Within r2SCAN+D4, LuO$_2$ (P4/nmm, #129) (remark: doubtful: it includes the strain energy of another functional's geometry) is found to have an E$_f$ of -3.0 eV per atom.
3R-CuAlO$_2$ (under biaxial strain of +2.4% in the (0001) plane) was studied in PBE, where its ε$_s$ equals 10. As measured, unstrained CuAlO2 (R-3m) has a static permittivity of 9.3 (single crystal, in the basal plane, infrared reflectance and fringe fit).
MnCo3 (Pm-3m) was studied in r2SCAN+rVV10, where its electronic DOS in a window of about ±0.2 eV centered on the Fermi energy equals 0.755 states/eV per atom, its Fermi velocity averaged over the Fermi surface equals 3.239 10⁵ m/s, its spin polarisation in the vicinity of the Fermi level equals -60.04 % and its largest atomic spin magnetic moment equals 3.519 Bohr magnetons. In the lab, Co0.75Mn0.25 (alloy, Fm-3m) shows an ordered moment of 0.6 μB (for Co, average moment).
Within TPSS, Zr$_2$TiGeO$_8$ (Cm, #8) is found to have an electron effective mass m* of 1.49 m_0.
Within Stillinger-Weber (force field), ordered CdS$_{0.75}$Se$_{0.25}$ (P3m1, #156) is found to have a volume of 26 A^3/atom.
Within PBE+D3(BJ), ordered InSe$_{0.5}$S$_{0.5}$ (P$\bar{3}$m1, #164) (-4.5% equibiaxial strain in (0001), other strain components zero) is found to have an E$_{strain}$ of 35.55 meV atom⁻¹ and a mean in-plane stress σ$_∥$ (positive = tensile) of -4.949 GPa.
WMoS$_2$Se$_2$ (Pm, #6) (+3% equibiaxial strain in (001), other strain components zero) was studied in r2SCAN (remark: doubtful), where its electron effective mass m* equals 0.53 m_0.
Ga$_2$O$_2$Se (I4/mmm, #139) was studied in AM05, where its lowest zone-center optical phonon frequency (negative if imaginary) equals -99.47 cm-1.
Within PBE, CuMnSb (I$\bar{4}$m2, #119) (under biaxial strain of -2% in the (001) plane) is found to have a unit-cell parameter a of 4.234 angstrom, a c lattice constant of 6.216 angstrom, a theoretical density of 7.159 g/cc, an average nearest-neighbor distance of 2.626 angstrom, a shortest Sb–neighbor distance in the first coordination shell of 2.626 angstrom and a d$_{max}$ from Sb to its first coordination shell of 2.626 angstrom.
GeBiSbSe$_4$ (I$\bar{4}$m2, #119) was studied in MACE-MPA-0 (machine-learned potential), where its volume equals 28 A^3/atom.
Within MACE-MPA-0+D3(BJ) (machine-learned potential), MgGaInO$_4$ (Imma, #74) is found to have a lowest zone-center optical phonon frequency (negative if imaginary) of 87.72 cm-1.
Within rev-vdW-DF2, ordered Bi$_2$Se$_{0.5}$Te$_{2.5}$ (Cm, #8) is found to have an E$_f$ of -0.2 eV per atom.
Within PBEsol, zinc blende CuBr (+1% [111] uniaxial strain) is found to have a unit-cell parameter a of 5.587 angstrom, a theoretical density of 5.465 g/cc, an average nearest-neighbor distance of 2.416 angstrom, a shortest Br–neighbor distance in the first coordination shell of 2.416 angstrom and a d$_{max}$ from Br to its first coordination shell of 2.420 angstrom. Experimentally, unstrained CuBr (F-43m) has a density of 5.05 g/cm³. Experimentally, unstrained CuBr (γ, F-43m) has a = 5.69 Å (298 K).
RbTlMg$_2$F$_6$ (P4/mmm, #123) was studied in PET-MAD-S 1.6 (machine-learned potential), where its E$_f$ equals -3.3 eV per atom.
Within PET-OMAD-S (machine-learned potential), ordered Hf$_{0.5}$Zr$_{0.5}$O$_2$ (P$\bar{4}$m2, #115) (under biaxial strain of -1.2% in the (001) plane) is found to have an E$_{strain}$ of 5.585 meV atom⁻¹ and a mean in-plane stress σ$_∥$ (positive = tensile) of -6.924 GPa.
RuCo$_3$Si$_8$ (R$\bar{3}$m, #166) (at 4 GPa) was studied in PBEsol, where its volume equals 13 A^3/atom.